Simulation summary

Task: estimate the PBE result for Al3CuIrMo3 in P3m1, No. 156.
Answer: calculated band-gap energy 0.00 eV

Task: estimate the PET-MAD-S 1.6 (machine-learned potential) result for Zn5MgS3Se3 in P3m1, No. 156.
Answer: atomic volume 21.7 Å³/atom

Task: estimate the WC result for SrCdPF in P4/nmm.
Answer: atomic volume 19.5 Å³/atom

Task: estimate the HSE06 result for TaBiPb2O6 in Fm-3m, No. 225.
Answer: calculated band-gap energy 1.56 eV

Task: estimate the PBE result for a sheet of ReSnS2Se2.
Answer: average distance from each atom to its closest neighbor 2.478 Å, out-of-plane distance between the outermost atoms 3.177 Å, a-axis length 3.398 Å, unit-cell parameter b 6.445 Å and average Re-site bond length (6 nearest neighbors) 2.485 Å

Q: What does LAK give for Mn2La2I in P-6m2, No. 187?
A: The atomic volume is 27.7 Å³/atom.

Q: What does PBEsol give for SnGeO4 in I41md (+3% biaxial strain in the (001) plane)?
A: The atomic volume is 11.3 Å³/atom.

Task: estimate the PBEsol result for orthorhombic Cu2GeSe3 in Imm2, No. 44.
Answer: calculated band-gap energy 0.00 eV
In the lab, it shows a band gap of 0.8 eV.

Task: estimate the PET-OMat-S (machine-learned potential) result for Mn3MgCu2O8 in R-3m, No. 166.
Answer: atomic volume 10.7 Å³/atom

Q: What does PBEsol give for CaBaSi4 in P2/m, No. 10 (at the lattice parameters of BaSrSi4)?
A: The near-Fermi-level density of states (DOS, window half-width ≈ 0.2 eV) is 0.231 states/eV per atom.

Task: estimate the MACE-MPA-0 (machine-learned potential) result for Heusler MnNi2Sn in Fm-3m (+2% uniaxial strain along [110]).
Answer: E(ε) − E(0) 1.790 meV atom⁻¹ and uniaxial tensile stress (negative in compression) 2.194 GPa

Task: estimate the r2SCAN result for Bi3Ba4 in I-43d, No. 220.
Answer: atomic volume 43.4 Å³/atom
When it is measured, the volume is 41.94 Å³/atom (diffraction).

Task: estimate the PBEsol result for Hf2BaO5 in C2/m, No. 12 (uniaxial [010] strain of +1.5%).
Answer: atomic volume 14.7 Å³/atom

Task: estimate the LDA result for HfTi3Si8 in C222 (+2% biaxial strain in the (001) plane, other dimensions held).
Answer: near-Fermi-level density of states (DOS, window half-width ≈ 0.4 eV) 0.366 states/eV per atom

Task: estimate the PBE+D3(BJ) result for NbSbBr in R3m, No. 160 (at the lattice parameters of NbSbCl).
Answer: average distance from each atom to its closest neighbor 2.728 Å and average Br-site bond length (3 nearest neighbors) 2.617 Å

Task: estimate the PBEsol result for HfV2N3 in I4/mmm.
Answer: atomic volume 9.7 Å³/atom